Simulation summary

Task: estimate the MACE-MPA-0+D3(BJ) (machine-learned potential) result for InAlSb$_2$ [P$\bar{4}$m2] (at a pressure of 8 GPa) (remark: without LO-TO splitting).
Answer: highest optical phonon frequency at Γ 353 cm-1

Q: What does GGA-PBE give for InGaZnO4 [R3m] (+1.5% biaxial strain in the (0001) plane)?
A: The calculated minimum direct energy gap is 1.101 eV.
Experimentally, unstrained InGaZnO4 (R-3m) has a band gap of 3.27 eV (powder, optical gap).

Q: What does SevenNet-l3i5 (machine-learned potential) give for cubic KBH$_4$ [F$\bar{4}$3m] (+1% [110] uniaxial strain)?
A: The energy relative to the unstrained structure is 0.068 meV/atom and the stress along the uniaxial loading direction (positive for tension) is 0.176 GPa.

Q: What does PET-OMat-S (machine-learned potential) give for VFeP [F-43m]?
A: The longitudinal acoustic velocity (polycrystalline average) is 7.795 km s⁻¹, the v$_t$ (polycrystal) is 4.479 km s⁻¹ and the θ$_D$ from elastic constants is 636.1 K.

Q: What does SCAN give for Pb$_2$SSe [P4/mmm]?
A: The average volume per atom is 28 Å³ per atom.

Q: What does GGA-PBE give for HfW$_2$NbC$_4$ [Pmm2]?
A: The density of states N(E) averaged over approximately E$_F$ ± 0.2 eV is 0.623 states/eV per atom.

Task: estimate the GGA-PBE result for CdZnTe2 [Pmn21].
Answer: average volume per atom 33 Å³ per atom

Task: estimate the GGA-PBEsol result for TaFe$_2$Al [Fm$\bar{3}$m] (in the CrFe$_2$Al lattice).
Answer: lowest zone-centre optic mode frequency (negative when imaginary) 271.8 cm-1